DFT results

bismuth antimonide (R3m), (11-20)-oriented surface, 8.8 Å film / DFT-LDA / VBM depth below vacuum 4.51 eV
HfTiCO (R3m), neutral vacancy on the Hf sublattice (V_Hf), 28-atom cell, from the pure elements / PET-OMat-S (machine-learned potential) / formation energy 2.71 eV
ordered Zr0.5Ti0.5Si (P21/m), (100)-oriented surface, 15.4 Å film / optB86b-vdW / DOS within ~0.2 eV of EF 0.529 states/eV per atom
ordered Pd2Ge0.5Si0.5 (P-6), neutral vacancy on the Ge sublattice (V_Ge) (9-fold site), 36-atom cell / GGA-PBEsol / mean outward relaxation of the nearest neighbours around the defect -0.100 Å / largest displacement of a host atom 0.164 Å
magnesia, (001)-oriented surface, 12.6 Å film / PBE+D3(BJ) / calculated energy band gap 3.72 eV; vs measured: bulk MgO (cubic, Fm-3m): band gap = 7.5 eV
Na3In (I4/mmm), neutral vacancy on the In sublattice (V_In), 32-atom cell, Na-rich / GGA-PBEsol (remark: doubtful) / formation energy 0.33 eV
CrBr3 (R-3), sheet, 2 layers / DFT-LDA / VBM depth below vacuum 5.91 eV
ε-Ti2N (P42/mnm) / r²SCAN / formation energy per atom -1.47 eV/atom; vs measured: formation enthalpy = -397.4 kJ/mol (handbook value quoted as experimental)
InGa2Sb2Bi (P3m1), (11-20)-oriented surface, 8.9 Å film / GGA-PBE / E_vac − E_CBM 3.69 eV
InGa2As3 (Cmc21), (010) surface, 3.5 Å film / r²SCAN / VBM depth below vacuum 5.43 eV
Ti7CrCN3 (C2) / GGA-PBEsol / volume 12.1 Å3/atom
AgIn2, (101) film, about 9 Å thick / GGA-PBE / work function 3.98 eV
ErTlSeTe (R3m), (11-20)-oriented surface, 4.3 Å film / GGA-PBE / largest atomic spin magnetic moment 2.713 Bohr magnetons
ordered WS1.5Se0.5 (Cm) / GLLB-SC / orientationally averaged effective hole mass (harmonic average) 0.690 m0
Ge3Si (Imm2), (010) surface, 19.6 Å film, hydrogen-capped / HSE06@PBE / calculated min. direct gap 0.884 eV
La3CuGeSe7 (P63), As substituting for Se (site 1 of 3), 1 in 14 / SCAN (remark: doubtful: it includes the strain energy of another functional's geometry) / substitution energy 2.28 eV
TiWAl (Fmm2) / GGA-PBEsol / cell parameter a 4.611 Å / b 13.96 Å / c 8.748 Å / mass density 9.154 g cm⁻³ / average nearest-neighbor distance 2.674 Å / shortest interatomic distance 2.607 Å
ordered CaSe0.5Te0.5 (R-3m), (11-20)-oriented surface, 8.7 Å film / GGA-PBE / E_surf 0.63 J/m^2
Na6O2BrCl (Fm-3m), I dopant on a Cl site (I_Cl), 1 in 4 / DFT-LDA / calculated widest gap in the density of states around EF 1.946 eV / calculated energy of the lowest unoccupied state relative to the highest occupied state 1.946 eV
BaSr3Zr4O12 (Im-3m) / GGA-PBE / mass density 5.417 g cm⁻³ / average nearest-neighbor distance 2.265 Å / cell parameter a 8.372 Å / average distance from Ba to its 12 nearest neighbors 2.976 Å / average distance from Sr to its 12 nearest neighbors 2.954 Å
ordered PtAl0.25Ga1.75 (P-43m) / MACE-MPA-0 (machine-learned potential) / polycrystalline transverse sound velocity 1.344 km s⁻¹ / θD from the mean sound velocity 173.2 K
coccinite (mercury(II) iodide), nanosheet, 3 layers / HSE06@PBE / E_vac − E_CBM 4.29 eV
NiPdGe2 (Pmn21), (100)-oriented surface, 7.1 Å film / DFT-LDA (remark: doubtful: it includes the strain energy of another functional's geometry) / E_surf 1.52 J/m^2
TaV2C3 (P-62c) / PET-OMat-S (machine-learned potential) / formation energy per atom -0.21 eV/atom
ordered Cd0.5Hg0.5S (R3m), Ga dopant on a Cd site (Ga_Cd), 1 in 7 / PET-MAD-S 1.6 (machine-learned potential) / substitution energy -0.10 eV
AlOCl (Pmmn), sheet, 1 layer / HSE06@PBE / calculated energy band gap 7.51 eV
ordered MgS0.5Se0.5 (R3m), Br dopant on a Se site (Br_Se) (site 1 of 2), 1 in 8 / optB86b-vdW (remark: doubtful: it includes the strain energy of another functional's geometry) / substitution energy 1.52 eV
β-tin(IV) nitride, (0001)-oriented surface, 6.9 Å film / DFT-LDA (remark: doubtful: the cells may differ in a second way, such as a distortion that only some of them made, so their differences needn't come from the stated change) / VBM depth below vacuum 5.39 eV; vs measured: Sn3N4 (Fd-3m): ionisation energy = 5.9 eV (film)
AgAl3 (P2/c), (001) surface, 12.1 Å film / DFT-LDA (remark: doubtful) / DOS within ~0.2 eV of EF 0.439 states/eV per atom
ordered In0.4Ga0.6As (C2) / GGA-PBE (remark: doubtful: it includes the strain energy of another functional's geometry) / formation energy per atom -0.29 eV/atom
Cs2ZrI6 (Fm-3m), (111) surface, 13.3 Å film / HSE06@PBE / E_vac − E_CBM 3.08 eV
cubic inverse perovskite Ca3SiO / MACE-MPA-0 (machine-learned potential) / vL (polycrystal) 6.611 km s⁻¹ / polycrystalline transverse sound velocity 4.003 km s⁻¹ / θD from the mean sound velocity 472.5 K